DFT results

As measured, AlRu (Pm-3m) at ambient pressure has a volume of 13.39 Å³/atom (diffraction). We ran PET-OMAD-S (machine-learned potential) on B2 AlRu (12 GPa) and found that its mean atomic volume is 12.5 Å3/atom.
We ran PET-OMat-S+D3(BJ) (machine-learned potential) on zinc blende ZnO ((001) plane strained biaxially by -1.2%) and found that its total energy per atom referenced to zero strain is 1.030 meV per atom and its avg. in-plane stress (+ = tension) is -1.189 GPa.
When InTi₂C (P6₃/mmc) ((0001) plane strained biaxially by +1%) is calculated with DFT-PBE, the density of states within about 0.2 eV of the Fermi energy is 0.307 states/eV per atom.
As measured, BN (F-43m) has a volume of 5.91 Å³/atom (diffraction). When w-BN (P63mc) is calculated with DFT-PBE, the mean atomic volume is 6.0 Å3/atom.
We ran DFT (r2SCAN) on Ga2BAs2Sb (I-4m2) and found that its calculated density is 5.468 g cm⁻³, its mean nearest-neighbor separation is 2.357 Å, its a-axis length is 3.885 Å, its c-axis lattice parameter is 16.97 Å and its mean distance between the boron site and the 4 closest atoms is 2.240 Å.
We ran MACE-MPA-0 (machine-learned potential) on ZnTeO₄ (P2/c) and found that its mean atomic volume is 11.7 Å3/atom.
As measured, GaSb (F-43m) has a shear modulus of 34.2 GPa (isotropic average of measured elastic constants), a Young's modulus of 85 GPa (polycrystal, 298 K), a C11 of 88.87 GPa (single crystal, 293 K, ultrasonic), a C12 of 40.3 GPa (at 298 K, from ultrasonic wave velocities), a C44 of 43.3 GPa (zincblende, single crystal) and a Poisson's ratio of 0.248 (isotropic average of measured elastic constants). We ran DFT-PBEsol on zinc blende GaSb and found that its G_VRH is 30.54 GPa, its VRH Young's modulus is 76.49 GPa, its C11 is 80.19 GPa, its C12 is 37.06 GPa, its C44 is 38.57 GPa and its Poisson's ratio (Hill) is 0.252.
We ran rSCAN on Al₃InP₄ (R3m) (in the InAl₃As₄ lattice) and found that its calculated energy gap is 1.75 eV.
We ran HSE06@PBE on layered NbLiO₂ (8 GPa) and found that its calculated energy gap is 2.49 eV.
As measured, KCl (Fm-3m) has a band gap of 8.4 eV (direct). We ran PBE0@PBE on sylvite (KCl) and found that its calculated energy gap is 7.33 eV.
Experimentally, Ag (Fm-3m) has a volume of 16.87 Å³/atom (diffraction). We ran DFT (LDA) on Ag (Fm-3m) and found that its mean atomic volume is 16.0 Å3/atom.
Experiment gives SrCl2 (Fm-3m) a band gap of 7.5 eV (Cl K and L2). When cubic SrCl₂ is calculated with SCAN, the calculated energy gap is 5.95 eV.